Compound & Space group & System & Method & Remark & Result & experimental value \\
\hline
ordered W$_{0.5}$Mo$_{0.5}$VO$_{5}$ & - & nanosheet, in-plane strain: +1%, biaxial & HSEsol & - & highest spin moment of any atom 1.029 μ_B & - \\
monoclinic LiCrS$_{2}$ & C2/m, #12 & +0.5% uniaxial strain parallel to [001] & DFT-PBEsol & - & highest spin moment of any atom 2.657 μ_B; E$_{strained}$ − E$_{unstrained}$ 0.081 meV atom⁻¹; σ (uniaxial, tension positive) 0.482 GPa & unstrained LiCrS2 (P-3m1): ordered moment 2.26 μB (powder, for Cr, neutron diffraction) \\
cubic TiNiGe & F$\bar{4}$3m, #216 & in the TiNiSn lattice & PW91 & - & highest spin moment of any atom 0.000 μ_B & - \\
tetragonal CrNbF$_{6}$ & I4/mmm, #139 & +3% isotropic strain within the (001) plane & DFT-r2SCAN & - & highest spin moment of any atom 3.749 μ_B; E$_{strained}$ − E$_{unstrained}$ 20.52 meV atom⁻¹; half-trace of the in-plane stress tensor (compression negative) 6.379 GPa & - \\
TaMo3S5Se3 & P3m1 & +3% biaxial strain in the (0001) plane, other dimensions held & rev-vdW-DF2 & doubtful & highest spin moment of any atom 0.200 μ_B & - \\
orthorhombic EuOs$_{2}$B$_{2}$ & Fddd, #70 & - & PBE+U & - & highest spin moment of any atom 6.640 μ_B & - \\
monoclinic Ca$_{2}$VTaO$_{6}$ & P2$_{1}$/m, #11 & - & DFT-r2SCAN & - & highest spin moment of any atom 1.770 μ_B & - \\
hexagonal VMn$_{6}$Sn$_{6}$ & P6/mmm, #191 & - & DFT-PBE & - & highest spin moment of any atom 2.370 μ_B & - \\
tetragonal LaFe$_{4}$B$_{4}$ & P4$_{2}$/n, #86 & - & DFT-PBE & - & highest spin moment of any atom 0.090 μ_B & - \\
Cu2MnGeS4 & Pmn21 & - & DFT-PBE & - & highest spin moment of any atom 4.151 μ_B & ordered moment 4.3 μB (for Mn, neutron diffraction) \\
orthorhombic LaNi$_{2}$In$_{4}$ & Pnma, #62 & - & DFT-PBE & - & highest spin moment of any atom 0.000 μ_B & - \\
monoclinic Li$_{3}$Co$_{2}$CuO$_{6}$ & C2/m, #12 & - & WC & - & highest spin moment of any atom 0.757 μ_B & - \\
orthorhombic BaMn$_{3}$O$_{7}$ & Pmmn, #59 & - & DFT-r2SCAN & - & highest spin moment of any atom 2.770 μ_B & - \\
rhombohedral MnSe & R$\bar{3}$m, #166 & - & LAK & - & highest spin moment of any atom 4.395 μ_B & - \\
triclinic CsCrAs$_{2}$O$_{7}$ & P$\bar{1}$, #2 & - & DFT-r2SCAN & - & highest spin moment of any atom 2.860 μ_B & - \\
orthorhombic ordered MnSe$_{0.5}$Te$_{0.5}$ & C222, #21 & +2% uniaxial strain parallel to [001] & DFT (LDA) & - & highest spin moment of any atom 4.410 μ_B & - \\